Relaxed structures from a DFT study of interstitial Pt in Pb2ZrTiO6 (R3m)

They can include metastable forms and reference structures, such as a clean host or a free molecule. Learned potentials proposed many of the starting structures, and made any amorphous part.

A periodic cell (36 O, 12 Pb, 1 Pt, 6 Ti and 6 Zr atoms, charge +5, atomic moments summing to 0.9 μB), relaxed in r2SCAN with forces of up to 0.11 eV/Å left:
61
Lattice="5.7339 -6.621 -4.7477 -2.867 8.2762 -4.7477 5.7339 6.621 4.7477" pbc="T T T"
O 4.074 2.574 -7.576
O 3.128 -0.048 -7.361
Ti 2.881 1.58 -6.276
O 2.492 3.354 -5.389
O 5.563 -1.653 -5.344
O 4.336 5.682 -5.296
O 7.213 5.803 -5.26
Pb 0.331 3.883 -5.17
O 4.274 1.146 -5.088
O 1.408 5.873 -5.144
Pb 5.818 3.153 -4.836
Zr 5.607 -0.08 -4
Zr 2.979 4.959 -3.883
Zr 8.538 5.02 -3.862
O 7.234 -0.801 -2.877
O 6.017 1.71 -2.867
O 4.308 3.818 -2.855
O 1.231 4.146 -2.945
O 7.125 8.707 -2.888
O 2.899 6.634 -2.788
O 1.453 8.976 -2.817
O 4.196 8.99 -2.835
O 4.177 -0.787 -2.734
O 7.069 4.251 -2.664
Pb 0.069 6.472 -2.682
Pb 5.887 -3.349 -2.552
Pb 2.874 1.763 -2.532
Pb 5.732 6.796 -2.49
Pb 8.132 1.256 -2.344
Ti 2.714 8.178 -1.645
Ti 8.678 -1.787 -1.529
Ti 2.921 -1.518 -1.548
Ti 5.673 3.303 -1.491
Ti 0.002 3.282 -1.443
O 8.491 -0.047 -0.592
O 4.357 2.275 -0.576
O 7.242 2.447 -0.555
O 1.489 2.544 -0.58
O 1.404 7.361 -0.582
O 2.692 -0.047 -0.466
Pb 8.447 4.875 -0.538
O 7.216 7.221 -0.533
O 4.264 7.373 -0.482
O 10.203 2.355 -0.35
O 5.626 4.803 -0.409
O 2.798 9.79 -0.404
O 4.417 12.189 -0.409
Pb 5.723 -0.006 -0.121
Pb 2.904 5.032 -0.052
Pt 4.233 8.954 0.785
Zr 2.852 1.636 0.856
Zr 8.624 1.616 0.904
Zr 5.819 6.479 0.888
O 2.815 3.406 1.88
O 4.205 5.702 1.93
O 7.154 5.462 2.004
O 5.725 8.262 1.994
O 4.23 10.542 2.039
O 8.741 3.144 2.233
Pb 5.905 3.327 2.288
Pb 5.708 6.779 4.578

A periodic cell (78 O, 26 Pb, 1 Pt, 13 Ti and 13 Zr atoms, charge +5, atomic moments summing to 0.9 μB), relaxed in r2SCAN:
131
Lattice="11.4679 -3.3105 4.7477 8.6009 1.6552 -9.4954 2.867 8.2762 9.4954" pbc="T T T"
O 9.881 2.554 -7.617
Ti 8.644 1.647 -6.245
O 7.291 0.694 -5.291
O 13.007 0.696 -5.253
O 10.146 0.928 -5.324
O 8.509 3.321 -5.326
O 15.771 0.944 -5.214
Pb 11.485 3.389 -4.752
Zr 8.609 4.98 -3.854
Zr 17.293 0.04 -3.835
Zr 11.429 0.1 -3.848
O 15.596 -0.761 -2.958
O 10.059 3.978 -2.87
O 18.642 -1.06 -2.845
O 5.881 1.72 -2.845
O 17.35 1.733 -2.8
O 11.605 1.783 -2.818
O 7.052 4.155 -2.842
O 12.755 4.253 -2.83
O 12.859 -0.964 -2.734
Pb 14.451 1.653 -2.483
Pb 8.615 1.752 -2.456
Pb 11.516 6.562 -2.447
Ti 5.759 3.346 -1.512
Ti 11.506 3.305 -1.464
Ti 17.228 3.318 -1.476
Ti 14.365 -1.65 -1.438
O 14.28 0.013 -0.571
O 11.31 4.993 -0.56
O 17.058 4.966 -0.574
O 12.987 7.317 -0.551
O 2.757 -0.034 -0.506
O 8.537 -0.028 -0.52
O 4.4 2.312 -0.532
O 10.071 2.44 -0.538
O 15.845 2.383 -0.536
O 7.197 2.507 -0.544
O 12.95 2.608 -0.502
O 18.693 2.613 -0.495
O 10.078 7.632 -0.506
Pb 5.709 0.205 -0.177
Pb 14.392 5.008 -0.151
Pb 11.508 -0.057 -0.078
Pb 8.716 4.906 -0.066
Pb 17.227 0.046 -0.042
Zr 8.615 1.637 0.885
Zr 14.344 1.641 0.867
Zr 2.863 1.684 0.871
Zr 11.468 6.647 0.876
O 18.599 5.511 1.847
O 11.482 -1.561 1.879
O 4.303 0.568 1.889
O 15.786 0.611 1.903
O 10.093 0.728 1.917
O 7.003 0.83 1.888
O 12.791 0.809 1.881
O 2.889 3.413 1.913
O 8.739 3.39 1.885
O 14.48 3.367 1.919
O 20.234 3.4 1.941
O 7.206 5.603 1.925
O 12.929 5.631 1.889
O 9.906 5.84 1.893
O 15.648 5.777 1.865
O 11.629 8.375 1.897
Pb 8.802 -1.65 2.217
Pb 11.358 3.223 2.232
Pb 17.238 3.451 2.232
Pb 14.398 -1.583 2.272
Pb 5.836 3.485 2.272
Pb 8.714 8.348 2.272
Pb 14.444 8.351 2.275
Ti 14.194 4.877 3.072
Ti 11.511 -0.014 3.249
Ti 5.739 0.156 3.2
Ti 20.085 4.914 3.236
Ti 8.632 5 3.265
O 12.943 4.014 4.147
O 19.779 6.683 4.099
O 10.099 -0.949 4.188
O 12.969 -0.792 4.175
O 11.411 1.614 4.218
O 17.104 1.618 4.216
O 5.615 1.669 4.213
O 7.244 4.027 4.192
O 18.694 4.042 4.195
O 15.758 4.141 4.226
O 4.35 4.228 4.227
O 10.094 4.2 4.197
O 8.528 6.598 4.218
O 14.269 6.536 4.279
Pb 17.578 7.216 4.268
Pb 8.576 1.674 4.715
Pb 14.382 1.748 4.672
Pb 5.758 6.692 4.698
Pb 11.497 6.653 4.698
Pt 15.721 5.738 5.485
Zr 17.293 3.24 5.598
Zr 5.765 3.335 5.643
Zr 11.405 3.261 5.555
Zr 8.626 8.285 5.614
O 7.19 2.279 6.626
O 15.73 2.39 6.623
O 9.901 2.51 6.643
O 13.043 2.53 6.626
O 11.714 5.038 6.616
O 7.032 7.522 6.628
O 12.708 7.568 6.604
O 17.2 5.026 6.691
O 5.933 5.053 6.672
O 4.317 7.245 6.672
O 10.046 7.216 6.662
Pb 8.544 5.035 7.026
Pb 11.54 -0.027 7.093
Pb 13.893 4.682 7.154
Ti 14.399 1.581 7.981
Ti 5.733 6.644 8.009
Ti 11.419 6.684 7.988
O 12.969 0.764 8.941
O 14.283 3.346 8.896
O 13.02 5.857 8.86
O 18.759 5.881 8.885
O 10.148 5.677 8.971
O 7.256 5.916 8.954
O 15.941 5.754 9.104
Pb 2.966 8.274 9.43
Pb 11.427 3.33 9.473
Zr 8.595 4.973 10.337
Zr 14.384 4.95 10.4
O 12.717 4.251 11.38
O 8.774 6.513 11.661

A periodic cell (36 O, 12 Pb, 1 Pt, 6 Ti and 6 Zr atoms, charge +5, net moment 1 μB), relaxed in HSE06:
61
Lattice="5.7339 -6.621 -4.7477 -2.867 8.2762 -4.7477 5.7339 6.621 4.7477" pbc="T T T"
O 3.012 0.16 -7.605
O 4.174 2.517 -7.589
Ti 3.041 1.62 -6.257
O 4.367 0.881 -5.275
O 3.035 3.322 -5.305
O 1.557 5.9 -5.341
O 7.286 5.922 -5.329
O 5.634 -1.679 -5.214
Pb 5.616 3.144 -4.864
O 4.503 5.86 -4.913
Pb 2.977 -1.723 -4.843
Zr 2.682 4.841 -3.961
Zr 5.782 -0.074 -3.796
Zr 8.419 5.033 -3.842
O 1.115 4.093 -2.951
O 4.057 -0.741 -2.845
O 5.617 1.766 -2.794
O 6.826 4.339 -2.82
Pb 5.281 5.969 -2.762
O 4.192 4.093 -2.743
O 2.934 6.628 -2.739
O 4.288 9.096 -2.729
O 7.155 9.068 -2.689
Pb 5.96 -3.417 -2.591
Pb 8.757 1.49 -2.601
O 1.471 9.022 -2.645
O 7.008 -0.977 -2.536
Pb 2.963 1.505 -2.45
Pb -0.148 6.448 -2.485
Pb 3.108 11.512 -2.411
Pt 5.762 8.295 -1.608
Ti 2.955 -1.695 -1.538
Ti 8.697 -1.658 -1.522
Ti 2.683 8.197 -1.476
Ti 5.682 3.168 -1.437
Ti 0.009 3.26 -1.387
O 2.74 -0.054 -0.482
O 8.56 0.039 -0.543
O 1.363 2.485 -0.493
O 4.235 2.472 -0.486
O 10.026 2.523 -0.47
O 7.086 2.551 -0.47
O 5.494 4.96 -0.524
O 4.304 7.5 -0.502
O 7.221 7.484 -0.47
O 2.939 9.885 -0.378
O 4.494 12.173 -0.437
O 1.507 7.404 -0.345
Pb 5.96 -0.287 -0.206
Pb 0.237 -0.033 -0.196
Pb 3.008 4.812 -0.147
Pb 5.28 10.11 0.26
Zr 8.575 1.709 0.711
Zr 2.962 1.587 0.935
Zr 5.757 6.536 0.889
O 8.568 3.449 1.858
O 4.039 5.848 1.861
O 5.498 8.377 1.898
O 2.759 3.385 1.992
O 4.219 10.787 2.013
O 7.049 5.672 2.102

A periodic cell (36 O, 12 Pb, 1 Pt, 6 Ti and 6 Zr atoms, charge +4), relaxed in HSE06 with forces of up to 0.13 eV/Å left:
61
Lattice="5.7339 -6.621 -4.7477 -2.867 8.2762 -4.7477 5.7339 6.621 4.7477" pbc="T T T"
O 4.171 2.429 -7.58
Ti 2.901 1.799 -6.292
O 5.462 -1.611 -5.387
O 7.263 5.8 -5.377
O 2.781 3.278 -5.257
O 4.369 5.677 -5.33
O 1.487 5.821 -5.349
Pb 3.245 -1.143 -5.239
O 4.231 0.828 -5.216
Pb 5.789 3.335 -4.841
Pb 0.044 3.435 -4.823
Zr 5.844 -0.004 -3.886
Zr 8.636 4.924 -3.891
Zr 2.903 4.966 -3.889
O 7.191 -1.097 -2.864
O 4.181 -0.811 -2.927
O 7.049 4.041 -2.916
O 1.242 4.239 -2.883
O 2.794 6.727 -2.869
O 4.243 8.98 -2.868
O 1.551 9.165 -2.928
O 0.122 1.719 -2.754
O 5.73 1.71 -2.843
O 4.342 4.034 -2.822
O 7.209 8.848 -2.835
Pb 3.007 1.465 -2.616
O 8.627 6.498 -2.631
Pb 5.765 -3.118 -2.493
Pb 8.716 1.81 -2.477
Pb 0.213 6.563 -2.533
Pb 5.974 6.662 -2.444
Pb 2.416 11.231 -2.396
Ti 5.6 3.215 -1.657
Ti 8.596 -1.607 -1.507
Ti 0.036 3.234 -1.506
Ti 2.958 8.151 -1.534
Ti 2.876 -1.699 -1.436
O 2.775 9.935 -0.666
O 2.773 -0.004 -0.595
O 4.295 2.404 -0.626
O 1.459 7.405 -0.57
O 8.58 -0.093 -0.497
O 10.098 2.322 -0.543
O 7.138 2.462 -0.489
O 1.415 2.655 -0.453
O 7.209 7.333 -0.5
O 4.3 7.459 -0.521
O 5.696 4.853 -0.444
O 4.468 12.373 -0.368
Pb 5.784 0.062 -0.042
Pb 3.001 4.883 -0.046
Zr 2.768 1.579 0.77
Pt 7.103 4.051 0.762
Zr 8.663 1.557 0.882
Zr 5.701 6.702 0.887
O 3.136 3.345 1.855
O 4.149 5.863 1.91
O 4.257 10.475 1.884
O 8.56 3.338 1.958
O 7.132 5.632 1.997
Pb 5.701 6.549 4.519

A periodic cell (36 O, 12 Pb, 1 Pt, 6 Ti and 6 Zr atoms, charge +3, net moment 1 μB), relaxed in HSE06:
61
Lattice="5.7339 -6.621 -4.7477 -2.867 8.2762 -4.7477 5.7339 6.621 4.7477" pbc="T T T"
O 4.188 2.5 -7.596
Pt 1.341 4.088 -6.378
Ti 2.951 1.536 -6.252
O 4.304 5.739 -5.351
O 4.282 0.813 -5.269
O 7.117 5.736 -5.301
O 1.338 5.781 -5.256
O 5.618 -1.698 -5.249
O 2.768 3.22 -5.228
Pb 3.015 -1.582 -4.805
Pb 5.746 3.464 -4.807
Zr 5.739 0.069 -3.86
Zr 2.863 4.963 -3.89
Zr 8.558 5.057 -3.88
O 4.321 4.011 -2.887
O 7.059 4.114 -2.852
O 2.872 6.705 -2.866
O 8.608 6.756 -2.852
O 4.188 9.062 -2.911
Pb 6.318 -3.028 -2.818
O 7.191 -0.924 -2.842
O 4.173 -0.828 -2.846
O 5.737 1.756 -2.837
O 1.513 9.044 -2.779
O 7.143 9.033 -2.777
O 1.348 4.17 -2.735
Pb 2.975 1.826 -2.507
Pb 8.555 1.795 -2.492
Pb 0.134 6.432 -2.473
Pb 5.756 6.717 -2.402
Ti 8.712 -1.609 -1.502
Ti 2.791 -1.53 -1.505
Ti 0.037 3.301 -1.468
Ti 5.73 3.334 -1.504
Ti 2.797 8.249 -1.546
O 10.007 2.439 -0.581
O 4.263 2.482 -0.579
O 7.128 2.497 -0.564
O 5.591 4.952 -0.552
O 7.226 7.308 -0.556
O 1.479 7.377 -0.557
O 4.25 12.445 -0.561
O 2.774 -0.013 -0.502
O 8.506 -0.038 -0.539
O 1.347 2.464 -0.476
O 4.345 7.509 -0.546
O 2.94 9.895 -0.519
Pb 5.878 -0.067 -0.097
Pb 3.05 5.014 -0.133
Pb 0.147 0.155 -0.046
Pb 5.269 9.687 0.079
Zr 8.545 1.629 0.746
Zr 2.961 1.598 0.884
Zr 5.789 6.579 0.886
O 2.831 3.409 1.847
O 8.555 3.35 1.948
O 4.203 5.747 1.905
O 7.214 5.659 1.921
O 5.725 8.366 1.877
O 4.314 10.687 1.887
Pb 5.872 3.282 2.312

A periodic cell (36 O, 12 Pb, 1 Pt, 6 Ti and 6 Zr atoms, charge +2), relaxed in HSE06:
61
Lattice="5.7339 -6.621 -4.7477 -2.867 8.2762 -4.7477 5.7339 6.621 4.7477" pbc="T T T"
O 4.209 2.461 -7.62
Pt 1.397 4.115 -6.435
Ti 2.967 1.559 -6.282
O 4.264 0.799 -5.29
O 2.811 3.234 -5.269
O 1.374 5.798 -5.297
O 4.362 5.794 -5.294
O 7.165 5.773 -5.321
O 5.637 -1.702 -5.237
Pb 3.106 -1.62 -4.844
Pb 5.776 3.446 -4.807
Zr 5.776 0.085 -3.874
Zr 2.87 4.953 -3.926
Zr 8.58 5.028 -3.855
Pb 6.285 -3.002 -3.066
O 4.196 -0.811 -2.871
O 5.694 1.801 -2.885
O 4.279 4.029 -2.859
O 6.995 4.187 -2.864
O 2.787 6.687 -2.895
O 8.551 6.753 -2.862
O 4.207 9.018 -2.887
O 7.243 -0.824 -2.826
O 1.297 4.15 -2.801
O 1.521 9.026 -2.843
O 7.172 9.047 -2.809
Pb 8.729 1.579 -2.467
Pb 3.059 1.8 -2.51
Pb 0.185 6.49 -2.508
Pb 5.797 6.695 -2.429
Ti 8.659 -1.652 -1.48
Ti 2.804 -1.547 -1.51
Ti 0.053 3.3 -1.542
Ti 5.778 3.327 -1.512
Ti 2.816 8.275 -1.538
O 8.597 -0.008 -0.557
O 4.296 2.45 -0.592
O 7.134 2.484 -0.573
O 1.429 7.4 -0.597
O 4.256 7.427 -0.555
O 7.184 7.366 -0.569
O 2.821 -0.023 -0.52
O 1.367 2.475 -0.498
O 10.025 2.45 -0.545
O 5.607 4.939 -0.538
O 2.833 9.891 -0.532
O 4.279 12.415 -0.548
Pb 3.13 5.082 -0.155
Pb 5.816 -0.066 -0.069
Pb 0.112 0.146 -0.069
Pb 5.287 9.708 0.041
Zr 8.537 1.638 0.766
Zr 2.96 1.627 0.869
Zr 5.836 6.592 0.873
O 2.911 3.408 1.872
O 8.582 3.375 1.922
O 7.212 5.66 1.94
O 4.23 5.773 1.878
O 5.68 8.33 1.943
O 4.285 10.717 1.965
Pb 5.787 3.384 2.323

A periodic cell (36 O, 12 Pb, 1 Pt, 6 Ti and 6 Zr atoms, charge +4), relaxed in DD-RSH-CAM with forces of up to 0.11 eV/Å left:
61
Lattice="5.7339 -6.621 -4.7477 -2.867 8.2762 -4.7477 5.7339 6.621 4.7477" pbc="T T T"
O 4.178 2.386 -7.599
Ti 2.896 1.787 -6.276
O 5.521 -1.622 -5.385
O 7.232 5.747 -5.401
O 1.466 5.785 -5.356
O 4.225 0.786 -5.251
O 2.826 3.273 -5.26
O 4.349 5.72 -5.339
Pb 3.292 -1.185 -5.216
Pb 5.78 3.343 -4.819
Pb 0.059 3.43 -4.789
Zr 5.867 0.004 -3.888
Zr 8.63 4.936 -3.893
Zr 2.911 4.962 -3.885
O 4.214 -0.842 -2.954
O 7.213 -1.062 -2.86
O 5.678 1.714 -2.858
O 7.074 3.995 -2.927
O 1.262 4.211 -2.886
O 2.756 6.728 -2.872
O 4.263 8.941 -2.878
O 1.572 9.196 -2.945
O 4.376 4.067 -2.843
O 7.222 8.891 -2.829
O 8.55 6.527 -2.685
Pb 3.04 1.438 -2.58
Pb 5.752 -3.081 -2.458
Pb 8.736 1.859 -2.459
Pb 0.236 6.558 -2.511
Pb 5.991 6.683 -2.427
Pb 2.373 11.235 -2.382
Ti 5.597 3.218 -1.655
Ti 8.595 -1.586 -1.513
Ti 0.04 3.236 -1.499
Ti 2.97 8.159 -1.528
Ti 2.851 -1.715 -1.428
O 4.274 2.43 -0.654
O 2.816 9.935 -0.687
O 2.822 -0.013 -0.605
O 1.449 7.437 -0.586
O 8.636 -0.09 -0.501
O 10.066 2.383 -0.546
O 7.104 2.452 -0.477
O 1.389 2.571 -0.477
O 5.696 4.847 -0.458
O 4.281 7.435 -0.518
O 7.186 7.366 -0.509
O 4.445 12.4 -0.378
Pb 5.777 0.046 -0.013
Pb 3.029 4.894 -0.024
Zr 2.756 1.573 0.767
Pt 7.079 4.043 0.772
Zr 8.658 1.557 0.887
Zr 5.704 6.708 0.894
O 3.113 3.334 1.832
O 4.165 5.805 1.884
O 4.263 10.522 1.892
O 8.529 3.329 1.974
O 7.148 5.641 1.985
O 5.773 8.353 1.976
Pb 5.709 6.571 4.619

A periodic cell (36 O, 12 Pb, 1 Pt, 6 Ti and 6 Zr atoms, charge +3, net moment 1 μB), relaxed in DD-RSH-CAM:
61
Lattice="5.7339 -6.621 -4.7477 -2.867 8.2762 -4.7477 5.7339 6.621 4.7477" pbc="T T T"
O 4.197 2.471 -7.607
Pt 1.337 4.087 -6.382
Ti 2.944 1.533 -6.247
O 4.304 5.767 -5.356
O 5.627 -1.698 -5.27
O 4.266 0.8 -5.268
O 2.772 3.23 -5.253
O 7.122 5.742 -5.304
O 1.33 5.767 -5.266
Pb 3.034 -1.584 -4.787
Pb 5.742 3.464 -4.78
Zr 5.737 0.077 -3.859
Zr 2.847 4.951 -3.884
Zr 8.557 5.064 -3.873
O 4.184 -0.852 -2.855
O 7.198 -0.926 -2.861
O 4.322 4.021 -2.891
O 7.056 4.101 -2.868
O 2.843 6.698 -2.868
O 4.199 9.03 -2.931
Pb 6.328 -3.001 -2.779
O 5.713 1.762 -2.84
O 8.591 6.752 -2.838
O 1.529 9.046 -2.798
O 7.15 9.054 -2.785
O 1.344 4.149 -2.747
Pb 2.975 1.832 -2.477
Pb 8.574 1.807 -2.467
Pb 0.141 6.432 -2.45
Pb 5.755 6.718 -2.377
Ti 8.72 -1.604 -1.495
Ti 2.79 -1.532 -1.5
Ti 0.034 3.3 -1.47
Ti 5.731 3.333 -1.503
Ti 2.796 8.25 -1.547
O 8.532 -0.028 -0.56
O 4.258 2.504 -0.58
O 7.123 2.49 -0.576
O 9.999 2.457 -0.587
O 5.604 4.953 -0.559
O 7.212 7.333 -0.562
O 1.467 7.4 -0.565
O 4.334 7.507 -0.555
O 4.247 12.463 -0.563
O 2.795 -0.009 -0.515
O 1.335 2.455 -0.487
O 2.958 9.896 -0.546
Pb 5.868 -0.083 -0.072
Pb 3.066 5.015 -0.109
Pb 0.155 0.163 -0.031
Pb 5.269 9.678 0.089
Zr 8.538 1.626 0.741
Zr 2.961 1.594 0.891
Zr 5.798 6.575 0.892
O 2.817 3.402 1.849
O 4.212 5.721 1.892
O 7.232 5.672 1.92
O 5.696 8.361 1.869
O 4.309 10.679 1.866
O 8.552 3.335 1.957
Pb 5.87 3.288 2.343

A periodic cell (36 O, 12 Pb, 1 Pt, 6 Ti and 6 Zr atoms, charge +2), relaxed in DD-RSH-CAM with forces of up to 0.15 eV/Å left:
61
Lattice="5.7339 -6.621 -4.7477 -2.867 8.2762 -4.7477 5.7339 6.621 4.7477" pbc="T T T"
O 4.209 2.451 -7.627
Pt 1.401 4.119 -6.442
Ti 2.96 1.56 -6.276
O 4.256 0.796 -5.292
O 2.81 3.237 -5.286
O 1.365 5.788 -5.302
O 4.359 5.807 -5.299
O 7.16 5.771 -5.324
O 5.64 -1.707 -5.249
Pb 3.115 -1.622 -4.829
Pb 5.767 3.453 -4.788
Zr 5.773 0.096 -3.87
Zr 2.857 4.942 -3.926
Zr 8.577 5.036 -3.844
Pb 6.292 -2.988 -3.047
O 4.202 -0.83 -2.883
O 5.685 1.802 -2.88
O 4.286 4.033 -2.876
O 6.996 4.172 -2.872
O 2.78 6.685 -2.902
O 8.551 6.754 -2.855
O 1.53 9.024 -2.853
O 4.208 8.998 -2.902
O 7.249 -0.83 -2.846
O 1.305 4.139 -2.794
O 7.173 9.061 -2.821
Pb 3.058 1.81 -2.491
Pb 0.184 6.477 -2.486
Pb 8.731 1.594 -2.436
Pb 5.801 6.696 -2.396
Ti 8.656 -1.653 -1.478
Ti 2.807 -1.551 -1.507
Ti 0.047 3.297 -1.542
Ti 5.78 3.327 -1.509
Ti 2.813 8.277 -1.539
O 8.599 -0.005 -0.572
O 4.285 2.471 -0.598
O 7.127 2.483 -0.576
O 10.02 2.456 -0.555
O 1.427 7.406 -0.603
O 4.252 7.43 -0.565
O 7.178 7.378 -0.575
O 4.272 12.429 -0.558
O 2.829 -0.021 -0.532
O 1.352 2.473 -0.498
O 5.611 4.945 -0.549
O 2.851 9.889 -0.55
Pb 5.807 -0.079 -0.059
Pb 3.152 5.087 -0.138
Pb 0.12 0.148 -0.046
Pb 5.29 9.709 0.053
Zr 8.528 1.638 0.761
Zr 2.964 1.621 0.874
Zr 5.85 6.589 0.884
O 2.899 3.404 1.871
O 8.585 3.364 1.923
O 7.228 5.667 1.937
O 4.236 5.761 1.869
O 5.668 8.329 1.936
O 4.29 10.714 1.942
Pb 5.789 3.379 2.352

A periodic cell (36 O, 12 Pb, 6 Ti and 6 Zr atoms), relaxed in DD-RSH-CAM with forces of up to 0.19 eV/Å left:
60
Lattice="5.7339 -6.621 -4.7477 -2.867 8.2762 -4.7477 5.7339 6.621 4.7477" pbc="T T T"
O 4.191 2.425 -7.616
Ti 2.939 1.689 -6.219
O 5.733 -1.653 -5.353
O 4.265 0.827 -5.306
O 2.841 3.292 -5.296
O 1.45 5.811 -5.344
O 4.311 5.784 -5.333
O 7.154 5.788 -5.339
Pb 2.964 -1.567 -4.734
Pb 0.079 3.318 -4.731
Pb 5.783 3.335 -4.726
Pb 8.527 8.294 -4.72
Zr 5.825 0.012 -3.881
Zr 2.923 4.977 -3.867
Zr 8.632 4.986 -3.888
O 4.274 -0.859 -2.91
O 7.259 -0.941 -2.87
O 5.701 1.749 -2.894
O 4.392 4.088 -2.87
O 7.1 4.069 -2.885
O 1.316 4.167 -2.883
O 2.8 6.735 -2.888
O 8.515 6.716 -2.885
O 7.2 9.035 -2.895
O 1.528 9.109 -2.904
O 4.215 9.051 -2.875
Pb 5.729 -3.168 -2.391
Pb 3.073 1.599 -2.424
Pb 8.719 1.839 -2.415
Pb 0.165 6.563 -2.417
Pb 5.898 6.737 -2.417
Ti 2.834 -1.677 -1.479
Ti 8.614 -1.59 -1.484
Ti 0.072 3.304 -1.486
Ti 5.772 3.356 -1.479
Ti 2.932 8.274 -1.488
O 2.932 0.012 -0.593
O 8.63 -0.023 -0.558
O 1.435 2.517 -0.563
O 4.335 2.492 -0.588
O 7.178 2.494 -0.586
O 10.062 2.48 -0.577
O 5.727 4.954 -0.551
O 1.443 7.454 -0.599
O 4.294 7.478 -0.562
O 7.166 7.452 -0.579
O 2.832 9.93 -0.592
O 4.348 12.445 -0.522
Pb 5.71 0.03 0.009
Pb 2.978 4.933 0.016
Zr 2.83 1.623 0.871
Zr 8.582 1.711 0.892
Zr 5.79 6.628 0.908
O 2.97 3.385 1.834
O 8.647 3.435 1.887
O 4.239 5.751 1.877
O 7.303 5.775 1.882
O 5.743 8.394 1.868
O 4.33 10.662 1.87
Pb 5.547 3.237 2.308

A periodic cell (36 O, 12 Pb, 1 Pt, 6 Ti and 6 Zr atoms, charge +5, net moment 1 μB), relaxed in HSE06 with forces of up to 0.14 eV/Å left:
61
Lattice="5.7339 -6.621 -4.7477 -2.867 8.2762 -4.7477 5.7339 6.621 4.7477" pbc="T T T"
O 2.971 0.165 -7.59
O 4.165 2.51 -7.584
Ti 3.057 1.605 -6.248
O 4.348 0.864 -5.25
O 2.991 3.319 -5.318
O 1.517 5.903 -5.287
O 7.272 5.9 -5.334
O 5.628 -1.671 -5.224
O 4.487 5.866 -4.929
Pb 2.989 7.975 -4.867
Pb 2.994 -1.695 -4.835
Pb 5.666 3.142 -4.834
Zr 2.697 4.809 -3.966
Zr 5.791 -0.076 -3.772
Zr 8.431 5.055 -3.834
O 1.131 4.109 -2.911
O 4.086 -0.746 -2.832
O 5.643 1.773 -2.803
O 4.212 4.091 -2.762
O 6.832 4.334 -2.837
Pb 5.287 5.966 -2.762
O 2.939 6.642 -2.762
O 1.507 9.017 -2.714
O 4.281 9.095 -2.739
O 7.132 9.05 -2.691
Pb 6.014 -3.42 -2.6
O 7.064 -0.977 -2.571
Pb 8.796 1.502 -2.585
Pb 2.957 1.443 -2.463
Pb -0.058 6.435 -2.426
Pb 2.989 11.49 -2.388
Pt 5.749 8.292 -1.612
Ti 2.935 -1.746 -1.544
Ti 8.682 -1.615 -1.489
Ti 2.684 8.226 -1.469
Ti 0.01 3.238 -1.392
Ti 5.667 3.174 -1.439
O 2.735 -0.03 -0.503
O 8.601 0.042 -0.536
O 1.341 2.484 -0.458
O 4.23 2.481 -0.493
O 10.007 2.533 -0.478
O 7.078 2.564 -0.471
O 5.492 4.971 -0.542
O 4.3 7.523 -0.502
O 7.206 7.485 -0.471
O 4.449 12.214 -0.456
O 1.463 7.424 -0.395
O 2.885 9.899 -0.432
Pb 0.26 -0.044 -0.206
Pb 3.007 4.798 -0.102
Pb 5.341 10.143 0.241
Zr 8.535 1.741 0.694
Zr 2.95 1.579 0.917
Zr 5.762 6.53 0.889
O 8.606 3.439 1.887
O 4.066 5.836 1.87
O 5.525 8.36 1.93
O 2.77 3.372 1.969
O 4.22 10.76 1.976
O 7.098 5.689 2.062

A periodic cell (36 O, 12 Pb, 1 Pt, 6 Ti and 6 Zr atoms, charge +5, atomic moments summing to 0.9 μB), relaxed in r2SCAN with forces of up to 0.23 eV/Å left:
61
Lattice="5.7339 -6.621 -4.7477 -2.867 8.2762 -4.7477 5.7339 6.621 4.7477" pbc="T T T"
O 3.003 0.149 -7.591
O 4.174 2.516 -7.58
Ti 3.034 1.614 -6.273
O 4.391 0.882 -5.27
O 3.033 3.321 -5.294
O 1.556 5.904 -5.327
O 7.284 5.913 -5.324
O 5.629 -1.68 -5.202
Pb 5.627 3.135 -4.917
O 4.492 5.842 -4.919
Zr 2.697 4.84 -3.961
Zr 8.429 5.016 -3.851
Zr 5.777 -0.077 -3.809
O 4.04 -0.728 -2.85
O 1.144 4.106 -2.904
O 5.623 1.759 -2.789
O 6.854 4.294 -2.809
Pb 5.335 5.979 -2.791
O 4.2 4.085 -2.726
O 2.947 6.633 -2.718
O 4.265 9.096 -2.714
O 7.188 9.078 -2.693
Pb 5.921 -3.423 -2.616
Pb 8.731 1.513 -2.606
O 1.458 9.031 -2.637
O 6.986 -0.986 -2.506
Pb 2.951 1.52 -2.482
Pb -0.132 6.462 -2.5
Ti 2.941 -1.694 -1.553
Pt 5.773 8.302 -1.593
Ti 8.676 -1.666 -1.546
Ti 5.691 3.171 -1.459
Ti 2.691 8.197 -1.495
Ti 0.006 3.256 -1.402
O 2.732 -0.042 -0.478
O 8.548 0.031 -0.53
O 1.377 2.482 -0.478
O 4.239 2.482 -0.479
O 10.027 2.52 -0.453
O 7.101 2.558 -0.456
O 5.503 4.973 -0.517
O 4.313 7.506 -0.485
O 7.239 7.473 -0.439
O 2.952 9.878 -0.372
O 4.48 12.202 -0.413
O 1.52 7.394 -0.322
Pb 5.934 -0.269 -0.243
Pb 0.207 -0.042 -0.221
Pb 2.993 4.813 -0.199
Pb 8.704 4.882 -0.144
Pb 5.329 10.154 0.244
Zr 8.58 1.691 0.727
Zr 2.948 1.59 0.905
Zr 5.758 6.532 0.898
O 8.563 3.444 1.881
O 4.023 5.857 1.856
O 5.509 8.375 1.916
O 2.746 3.387 1.992
O 4.23 10.787 2.039
O 7.029 5.657 2.138
Pb 5.942 3.231 2.311
